Calculated properties

Formula, Space group, System, Method, Remark, Result, experiment
CoAgSi2, Pmc21, -3% (100) biaxial strain, LDA, -, density of states within about 0.2 eV of the Fermi energy 0.349 states/eV per atom, -
SiC, Pmm2, +4.5% biaxial strain in the (100) plane, GFN1-xTB (tight binding), doubtful: it relaxed to a cell whose proportions differ from the given one's by over 8%, volume per atom 11.9 Å³/atom, unstrained SiC (R3m): volume 10.34 Å³/atom (diffraction)
tetragonal BaTiO3, P4mm, -, revPBE, doubtful: it includes the strain energy of another functional's geometry, total energy with respect to the Pm-3m structure -16.99 meV/atom, -
ScCu2InO4, C2/m, "ε_[001] = +3%, uniaxial", PBEsol, -, cell parameter a 11.52 Å; lattice parameter b 3.235 Å; unit-cell edge length c 5.840 Å; ρ 5.437 g/cm^3; mean NN distance 1.900 Å; minimum distance from Cu to its nearest neighbors 1.815 Å, -
Ta2NbC3, Immm, constrained to the Ta2VC3 lattice, PBEsol, -, mean NN distance 2.170 Å; average nearest-neighbor distance at the 6-coordinate Nb site 2.185 Å, -
Pt4Zn3Ga3, P2/m, -, PBE, -, cell parameter a 5.294 Å; lattice parameter b 4.257 Å; unit-cell edge length c 7.412 Å; ρ 11.79 g/cm^3; mean NN distance 2.544 Å; conventional unit-cell parameter β 90.12 deg, -
niobium arsenide, P-6m2, -, PBE, -, density of states within about 0.2 eV of the Fermi energy 0.195 states/eV per atom, -
La2NiSnO6, P4/mmm, -, PET-OMat-S (machine-learned potential), without LO-TO splitting, top zone-centre optical mode 773 cm-1, -
Ba3HfTi2O9, Amm2, "ε_[001] = +2.4%, uniaxial", AM05, -, theoretical band gap 2.67 eV, -
Mg2PtPb, P63/mmc, P = 0.5 GPa, EAM (force field), -, volume per atom 22.9 Å³/atom, -
VPtNi, Imm2, -1.2% (010) biaxial strain, PBE, -, density of states within about 0.2 eV of the Fermi energy 0.816 states/eV per atom; Fermi velocity averaged over the Fermi surface 3.645 10⁵ m/s; energy difference ΔE with respect to the unstrained lattice 2.830 meV/atom; average of the two in-plane principal stresses (tension taken as positive) -3.052 GPa, -
K2FeAlF7, Imma, -, PBE+U, -, cell parameter a 7.634 Å; lattice parameter b 10.46 Å; unit-cell edge length c 7.997 Å, -
aluminum phosphate, I-4, -0.75% (001) biaxial strain, MACE-MPA-0 (machine-learned potential), -, volume per atom 16.2 Å³/atom, unstrained AlPO4 (I-4): volume 12.94 Å³/atom (diffraction)
Fe3Co3Pt2, Pmmm, -, PET-OMat-S (machine-learned potential), -, E_form -0.11 eV per atom, -
lanthanum tantalate, P2/c, "ε_[001] = +0.5%, uniaxial", r2SCAN, -, hole effective mass (harmonic mean over directions) 1.901 m_0; energy difference ΔE with respect to the unstrained lattice 0.195 meV/atom; uniaxial tensile stress (negative in compression) 0.923 GPa, -
L12 PdCo3, -, -, PET-OMat-S (machine-learned potential), -, lowest optical phonon frequency at Γ (imaginary shown as negative) 109.4 cm-1, -
InGaN2, P-4m2, -2% (001) biaxial strain, PBE, -, volume per atom 13.6 Å³/atom, -
thortveitite-type magnesium pyroarsenate, C2/m, +1.5% (010) biaxial strain, PBEsol, -, energy difference ΔE with respect to the unstrained lattice 2.450 meV/atom; average of the two in-plane principal stresses (tension taken as positive) 2.188 GPa, -
Pd2As, Cmc21, +0.75% biaxial strain in the (001) plane, r2SCAN, -, volume per atom 15.8 Å³/atom, unstrained Pd2As (Cmc21): volume 14.98 Å³/atom (diffraction)
zincblende zinc sulfide, -, "[110], [001] shear strain component = +1.5%", GW (G₀W₀@LDA), -, theoretical band gap 3.35 eV, "unstrained ZnS (sphalerite, F-43m): band gap 3.6 eV (at Γ)"
SrTi2SnS6, P4/mmm, at 2 GPa, MACE-MPA-0 (machine-learned potential), -, volume per atom 20.9 Å³/atom, -
MgZn2In2O6, R3m, +0.8% (0001) biaxial strain, PBEsol, -, theoretical lowest direct band-gap energy E_dir 0.888 eV, -
Lu2ScAlO6, I4/m, -, r2SCAN, -, theoretical band gap 4.15 eV, -
Al7N2P3As2, Cm, P = 3 GPa, GFN1-xTB (tight binding), -, volume per atom 17.7 Å³/atom, -
MgZnAl4O8, Cm, "(001) plane strained biaxially by +1.5%, remaining dimensions unchanged", PBE+D3, -, theoretical lowest direct band-gap energy E_dir 3.278 eV, -
RbMnSb, P4/nmm, +3% biaxial strain in the (001) plane, SevenNet-0 (machine-learned potential), -, volume per atom 34.1 Å³/atom, unstrained RbMnSb (P4/nmm): volume 31.60 Å³/atom (diffraction)
ZrTaCSi, R3m, P = 8 GPa, PBE, -, volume change -4.142 %, -
europium iron arsenide, I4/mmm, -, PBE, -, volume per atom 17.0 Å³/atom, volume 18.50 Å³/atom (diffraction)
Mg3ZnO4, Cmmm, -, GLLB-SC, -, theoretical lowest direct band-gap energy E_dir 5.804 eV, -
PZT 50/50, Pmm2, +2.4% (010) biaxial strain, LDA, -, hole effective mass (harmonic mean over directions) 0.482 m_0; energy difference ΔE with respect to the unstrained lattice 9.420 meV/atom; average of the two in-plane principal stresses (tension taken as positive) 4.485 GPa, -
MoCrNi2, P4/mmm, +2.4% (001) biaxial strain, LAK, doubtful, density of states within about 0.2 eV of the Fermi energy 1.065 states/eV per atom; Fermi velocity averaged over the Fermi surface 3.043 10⁵ m/s, -
Cd2SSe, P-4m2, -, PET-MAD-S 1.6 (machine-learned potential), -, E_form -0.79 eV per atom, -